Computed values

| Formula | Symmetry | experiment | Theory | Remark | Result |
|---|---|---|---|---|---|
| Ba3Eu3Ca2Mg4 | I4/mmm | - | HSE06 | not the ground state | formation energy from the elements 0.0 eV per atom |
| Li₂O | P3̄m1, No. 164 | Li2O (Fm-3m): optical gap 6.6 eV (optical absorption) | HSE06 | - | calculated band gap 3.6 eV |